Simulation summary

DFT-r2SCAN gives Hf2Nb3Te4 in Cm, no. 8 (+2.4% shear strain between [001] and [010]) a near-Fermi-level density of states (DOS, window half-width ≈ 0.2 eV) of 0.392 states/eV per atom, an energy relative to the unstrained structure of 2.239 meV per atom and a shear stress τ of 1.291 GPa.
BLYP gives Ca2Pd2Zn in Immm, no. 71 (+1.8% shear strain between [010] and [100]) a near-Fermi-level density of states (DOS, window half-width ≈ 0.2 eV) of 0.413 states/eV per atom, an energy relative to the unstrained structure of 0.707 meV per atom and a shear stress τ of 0.569 GPa.
PBEsol+SOC predicts that FeNi in P4/mmm, no. 123 (on the lattice of FePt) has a near-Fermi-level density of states (DOS, window half-width ≈ 0.2 eV) of 0.867 states/eV per atom, a max. atomic spin moment ms of 2.872 μB and a largest single-atom μ_orb (magnitude) of 0.072 μB. In experiments on unstrained FeNi (alloy, Fm-3m), the ordered moment is 2.6 μB (for Fe, neutron diffuse scattering).
HSEsol+SOC predicts that Al2Cu2PtRh in Fmm2, no. 42 has a near-Fermi-level density of states (DOS, window half-width ≈ 0.2 eV) of 0.357 states/eV per atom.
DFT-HSE06 gives BaIrO2 in Cmcm, no. 63 (+2% biaxial strain in the (010) plane) a near-Fermi-level density of states (DOS, window half-width ≈ 0.2 eV) of 0.370 states/eV per atom, an energy relative to the unstrained structure of 7.065 meV per atom and a mean biaxial stress (tension positive) of 3.138 GPa.
DFT-PBEsol gives Al2CoCuPt2Ti2 in P-4m2, no. 115 (remark: not the ground state) a near-Fermi-level density of states (DOS, window half-width ≈ 0.2 eV) of 0.550 states/eV per atom, a spin polarisation near the Fermi level of -14.54 % and a max. atomic spin moment ms of 1.377 μB.
TM gives GaGe2NiO6 in R3, no. 146 a near-Fermi-level density of states (DOS, window half-width ≈ 0.2 eV) of 0.252 states/eV per atom, a spin polarisation near the Fermi level of -24.09 % and a max. atomic spin moment ms of 1.567 μB.
DFT-PBEsol gives As4BGa4Sb in R3m, no. 160 (on the lattice of Ga4BP4Sb) a near-Fermi-level density of states (DOS, window half-width ≈ 0.2 eV) of 0.101 states/eV per atom.
vdW-DF2 gives NiPSiO in Pmc21 a near-Fermi-level density of states (DOS, window half-width ≈ 0.2 eV) of 0.302 states/eV per atom.
SCAN predicts that Pt4S in P-421c, no. 114 (at 2.5 GPa) has a near-Fermi-level density of states (DOS, window half-width ≈ 0.2 eV) of 0.462 states/eV per atom.
mBEEF gives NiRuZr4 in P4/mmm, no. 123 a near-Fermi-level density of states (DOS, window half-width ≈ 0.2 eV) of 0.879 states/eV per atom.
DFT-r2SCAN predicts that SeTl2 in P-3m1, no. 164 has a near-Fermi-level density of states (DOS, window half-width ≈ 0.2 eV) of 0.036 states/eV per atom, a Voigt–Reuss–Hill shear modulus of 8.47 GPa, a Hill-averaged Young's modulus of 21.86 GPa, an elastic constant C11 of 37.91 GPa, an elastic constant C12 of 13.07 GPa and an elastic constant C13 of 14.66 GPa.
WC predicts that CoNb2 in P-3m1, no. 164 (-3% biaxial strain in the (0001) plane) has a near-Fermi-level density of states (DOS, window half-width ≈ 0.2 eV) of 0.876 states/eV per atom, a spin polarisation near the Fermi level of 25.59 %, a max. atomic spin moment ms of 0.869 μB, a MCA energy (positive for easy-axis anisotropy) of 0.021 meV per atom, a MAE per unit volume (positive for easy-axis anisotropy) of 0.224 MJ/m³ and an orbital magnetic moment μL of the most magnetic species of 0.051 μB.
MS-B86bl gives Al4Co2IrPt in R-3m, no. 166 a near-Fermi-level density of states (DOS, window half-width ≈ 0.2 eV) of 0.269 states/eV per atom, a spin polarisation near the Fermi level of 39.12 % and a max. atomic spin moment ms of 1.056 μB.
DFT-PBEsol predicts that Cu3SbSe4 in I-42m, no. 121 (-2.25% biaxial strain in the (110) plane) has a near-Fermi-level density of states (DOS, window half-width ≈ 0.2 eV) of 0.330 states/eV per atom, an energy relative to the unstrained structure of 7.002 meV per atom and a mean biaxial stress (tension positive) of -2.117 GPa.
DFT-PBEsol predicts that PPtRu in F-43m, no. 216 (-0.5% biaxial strain in the (110) plane) has a near-Fermi-level density of states (DOS, window half-width ≈ 0.2 eV) of 0.338 states/eV per atom, an average vF of 8.535 10⁵ m/s, an energy relative to the unstrained structure of 0.928 meV per atom and a mean biaxial stress (tension positive) of -1.923 GPa.
DFT-PBEsol gives RuCuAl2 in Imm2 a near-Fermi-level density of states (DOS, window half-width ≈ 0.2 eV) of 0.478 states/eV per atom and an average vF of 4.100 10⁵ m/s.
HSE12s predicts that Mg3Pb3Pd2Ru in P-62m, no. 189 has a near-Fermi-level density of states (DOS, window half-width ≈ 0.2 eV) of 0.381 states/eV per atom.
DFT-PBEsol gives Pd3Rh in Pmmn, no. 59 (remark: doubtful) a near-Fermi-level density of states (DOS, window half-width ≈ 0.2 eV) of 1.748 states/eV per atom and a max. atomic spin moment ms of 0.965 μB.
DFT (LDA) predicts that NbIr in P4/mmm (-2.4% biaxial strain in the (100) plane, other dimensions held) has a near-Fermi-level density of states (DOS, window half-width ≈ 0.2 eV) of 0.763 states/eV per atom and an average vF of 6.479 10⁵ m/s.
DFT-r2SCAN gives NaO4U in R-3m, no. 166 a near-Fermi-level density of states (DOS, window half-width ≈ 0.2 eV) of 0.370 states/eV per atom.
DFT-r2SCAN gives C4MoTi2Zr2 in Cm, no. 8 (-4.5% biaxial strain in the (001) plane) a near-Fermi-level density of states (DOS, window half-width ≈ 0.2 eV) of 0.427 states/eV per atom, an energy relative to the unstrained structure of 84.14 meV per atom and a mean biaxial stress (tension positive) of -25.34 GPa.
DFT (LDA) gives Ru2NiAl2 in I4mm a near-Fermi-level density of states (DOS, window half-width ≈ 0.2 eV) of 1.120 states/eV per atom.
MS-PBEl predicts that AgBr3Rb in I4/m, no. 87 (+3% uniaxial strain along [100]) has a near-Fermi-level density of states (DOS, window half-width ≈ 0.2 eV) of 0.198 states/eV per atom.
SCAN+rVV10 predicts that Pu4SeS3 in Pm-3m (+1.6% biaxial strain in the (001) plane) has a near-Fermi-level density of states (DOS, window half-width ≈ 0.2 eV) of 3.361 states/eV per atom, a spin polarisation near the Fermi level of 94.15 % and a max. atomic spin moment ms of 5.559 μB.
DFT-PBEsol predicts that CdCeZn in P63/mmc, no. 194 (on the lattice of CeZnIn) has a near-Fermi-level density of states (DOS, window half-width ≈ 0.2 eV) of 2.544 states/eV per atom, a spin polarisation near the Fermi level of 65.64 % and a max. atomic spin moment ms of 0.821 μB.
BEEF-vdW gives C2N2NbTi3 in R3m, no. 160 a near-Fermi-level density of states (DOS, window half-width ≈ 0.2 eV) of 0.383 states/eV per atom.
AM05 predicts that LiO6Zr3 in Cm, no. 8 has a near-Fermi-level density of states (DOS, window half-width ≈ 0.2 eV) of 0.409 states/eV per atom.
DFT-PBEsol predicts that AlHf2N in R-3m, no. 166 (on the lattice of Hf2GaN) has a near-Fermi-level density of states (DOS, window half-width ≈ 0.2 eV) of 0.328 states/eV per atom and an average vF of 5.416 10⁵ m/s.
TM gives NiTa4 in Fmmm, no. 69 a near-Fermi-level density of states (DOS, window half-width ≈ 0.2 eV) of 1.115 states/eV per atom.
revTPSS gives AuGaSc in P-6m2, no. 187 a near-Fermi-level density of states (DOS, window half-width ≈ 0.2 eV) of 0.647 states/eV per atom and an average vF of 4.618 10⁵ m/s.
optB88-vdW gives CuPd2Sn4 in R-3m, no. 166 (+3% biaxial strain in the (11-20) plane) a near-Fermi-level density of states (DOS, window half-width ≈ 0.2 eV) of 0.393 states/eV per atom.